Computed values

Formula & Space group & Case & Theory & Computed E$_{g}$ (direct) [eV] & experiment \\
\hline
rhombohedral LaSc$_{2}$AlO$_{6}$ & R32 & - & GGA-PBEsol & 3.496 & - \\
tetragonal LaYAl$_{2}$O$_{6}$ & P4/mmm & - & LDA & 3.333 & - \\
Tl6SiGeF14 & Cmmm & at 4.5 GPa & HSE06@PBE & 4.409 & - \\
hexagonal ScIn$_{2}$AlO$_{6}$ & P$\bar{6}$m2 & at the lattice parameters of ScGa$_{2}$AlO$_{6}$ & HSE & 5.127 & - \\
rhombohedral PbCd$_{3}$Se$_{4}$ & R3m & - & GGA-PBEsol & 0.928 & - \\
tetragonal Ba$_{2}$HgZnO$_{4}$ & P4/mmm & biaxial ε$_{∥}$ = -1%, (001) plane & HSEsol & 2.054 & - \\
CdBiSbTe$_{4}$ & - & isolated sheet & GGA-PBEsol & 0.830 & - \\
triclinic Tl$_{2}$SnSe$_{3}$ & P$\bar{1}$ & - & HSE & 1.359 & Tl2SnSe3 (Pnma): band gap = 1.3 eV \\
Ba2ZrTiO6 & Fm-3m & +2% biaxial strain in the (001) plane & GGA-PBE & 2.281 & - \\
PbHfO3 & Amm2 & - & HSE & 3.946 & PbHfO3 (perovskite, Pbam): band gap = 3.4 eV (optical measurement) \\
orthorhombic SbNbO$_{4}$ & Pna2$_{1}$ & biaxial ε$_{∥}$ = -0.5%, (001) plane & HSE06@PBE & 4.121 & unstrained SbNbO4 (Pna21): band gap = 3.1 eV (powder) \\
LaAlO3 & Imma & - & r²SCAN & 4.398 & LaAlO3 (perovskite, R-3c): band gap = 5.6 eV \\